First-principles data

Task: estimate the LDA result for B1 CaSe (+2.4% strain applied along the [111] axis).
Answer: average volume per atom 24.5 Å^3/atom

Q: What does PET-MAD-S 1.6 (machine-learned potential) give for Al1 B1 N2 (space group P-6m2) (remark: doubtful: it includes the strain energy of another functional's geometry)?
A: The enthalpy of formation is -0.55 eV/atom.

Task: estimate the r²SCAN result for HgGa2S4 (space group Ama2).
Answer: average volume per atom 23.0 Å^3/atom
Experimentally, HgGa2S4 (I-4) has a volume of 22.21 Å³/atom (diffraction).

Q: What does PBEsol give for In2GaAlO6 (space group P-6m2) (at 2 GPa)?
A: The calculated min. direct gap is 2.453 eV.

Q: What does PET-OMat-S (machine-learned potential) give for Fe1 Mn1 Ni1 (space group Fmm2) (+1% strain applied along the [100] axis)?
A: The elastic strain energy is 0.217 meV atom⁻¹ and the uniaxial stress σ (positive in tension) is 0.681 GPa.

Q: What does PBEsol give for Al1 La2 O6 Sc1 (space group P4/mmm) (external pressure of 5 GPa)?
A: The average volume per atom is 11.6 Å^3/atom.

Q: What does rVV10 give for NbWMo2S8 (space group P-6m2)?
A: The average volume per atom is 18.9 Å^3/atom.

Task: estimate the rev-vdW-DF2 result for SnGeTe2 (space group P4mm).
Answer: density 6.212 g/cm3, mean distance to the closest neighbouring atom 2.987 Å, length of lattice vector a 5.316 Å, cell parameter along the c axis 4.224 Å and mean bond length between the Te site and its 4 nearest neighbours 3.029 Å

Q: What does CHGNet 0.3.0 (machine-learned potential) give for ε-Ag$_3$Sn (ε$_{biax}$ = +0.8% in the (010) plane)?
A: The average volume per atom is 19.6 Å^3/atom.
As measured, unstrained Ag3Sn (Pmmn) has a volume of 18.49 Å³/atom (diffraction).

Q: What does r²SCAN give for Ba2TiTaO6 (space group P4/mmm)?
A: The average DOS within approximately ±0.2 eV of the Fermi level is 0.218 states/eV per atom.

Q: What does r²SCAN give for Ge1 N8 Si3 Sn2 (space group Pm)?
A: The average volume per atom is 12.5 Å^3/atom.

Task: estimate the PBE+D3(BJ) result for fluorite-type Al$_2$Cu.
Answer: average volume per atom 15.6 Å^3/atom
Experimentally, Al2Cu (I4/mcm) has a volume of 14.96 Å³/atom (diffraction).